Calculated properties

rock-salt scandium monoselenide; PET-MAD-S 1.6 (machine-learned potential); mean atomic volume 20.3 Å³ per atom [lab value: volume 20.09 Å³/atom (diffraction)]
MoCrS2Se2 [P3m1]; rev-vdW-DF2; mean atomic volume 18.5 Å³ per atom
Mn6SiSnC2 [No. 123], biaxial ε_∥ = +2.4%, (001) plane; PET-OMat-S (machine-learned potential); mean atomic volume 11.6 Å³ per atom
ordered CdS0.75Se0.25 [No. 6]; r2SCAN; mean atomic volume 26.3 Å³ per atom
ordered PbSe0.2Te0.8 [No. 166], -1.5% [11-20] uniaxial strain; GFN1-xTB (tight binding); mean atomic volume 29.2 Å³ per atom
AgPd3Zn4 [No. 166], at 2 GPa; PBEsol; mean atomic volume 14.2 Å³ per atom
Ca2NdFe3O7 [No. 25]; PBE+U; mean atomic volume 13.5 Å³ per atom
TiGeSiO6 [P2], -3.6% uniaxial strain along [001]; rigid-ion Morse (force field); mean atomic volume 16.4 Å³ per atom
ScB3N4 [No. 160], at 3 GPa; PET-OMat-S (machine-learned potential); mean atomic volume 7.6 Å³ per atom
GaAlP2 [R3m]; LDA; mean atomic volume 20.1 Å³ per atom
Co3Ge2S2 [No. 166], +2.4% [0001] uniaxial strain; PET-OMat-S (machine-learned potential); mean atomic volume 14.1 Å³ per atom
Hf2S (dihafnium sulfide) [No. 194], biaxial ε_∥ = -0.8%, (0001) plane; SevenNet-l3i5 (machine-learned potential); mean atomic volume 19.4 Å³ per atom
Li4Cr3NiO8 [No. 12]; PBE+U; mean atomic volume 9.1 Å³ per atom
AgSbF2Br2 [P4mm]; PBE+D3(BJ); mean atomic volume 21.2 Å³ per atom
ordered Hf0.5Ti0.5Si [No. 47]; PBE; mean atomic volume 16.1 Å³ per atom
Ta2NbV3N6 [No. 174], biaxial ε_∥ = +3%, (0001) plane; PBEsol; mean atomic volume 10.8 Å³ per atom
KLaTi2O6 [No. 38]; SevenNet-0 (machine-learned potential); mean atomic volume 12.3 Å³ per atom
LaIrIn5 [No. 123], biaxial ε_∥ = +0.8%, (001) plane; PBE; mean atomic volume 25.2 Å³ per atom
Ga4SeS3 [P3m1]; PBE+D3(BJ); mean atomic volume 22.5 Å³ per atom
TiVSi2 [No. 47]; PBEsol; mean atomic volume 13.4 Å³ per atom
ordered Sn0.5Ge0.5S2 [No. 82], +0.8% [100] uniaxial strain; PBEsol; mean atomic volume 25.6 Å³ per atom
InAlAsSb [No. 160]; LAK; mean atomic volume 30.3 Å³ per atom
Cs2CuAsBr6 [P4/mmm]; PBEsol; mean atomic volume 29.7 Å³ per atom
In3Ga2AlSb6 [No. 8]; PBEsol; mean atomic volume 31.7 Å³ per atom
SeS (selenium monosulfide) [No. 5], C2 ordering, 100% unlike pairs; PBE+D3(BJ); mean atomic volume 23.5 Å³ per atom
cubic perovskite rubidium cobalt trifluoride; PET-OMat-S (machine-learned potential); mean atomic volume 14.6 Å³ per atom
ordered CdS0.5Te0.5 [No. 156]; PBEsol; mean atomic volume 29.0 Å³ per atom
Mo6FeSe8 [No. 148]; MACE-MPA-0 (machine-learned potential); mean atomic volume 20.5 Å³ per atom
Ti2TaCo6Al3 [No. 25], biaxial ε_∥ = +1.5%, (001) plane; PBEsol; mean atomic volume 12.5 Å³ per atom
ordered Ge0.5Si0.5O2 [No. 5], +4.5% [001] uniaxial strain; rigid-ion Morse (force field); mean atomic volume 19.4 Å³ per atom
Si5C2Ge3 [I-4m2], +2% biaxial strain in the (001) plane; PET-OMAD-S (machine-learned potential); mean atomic volume 16.5 Å³ per atom
Ca2Pb (dicalcium plumbide) [No. 225]; r2SCAN; mean atomic volume 36.5 Å³ per atom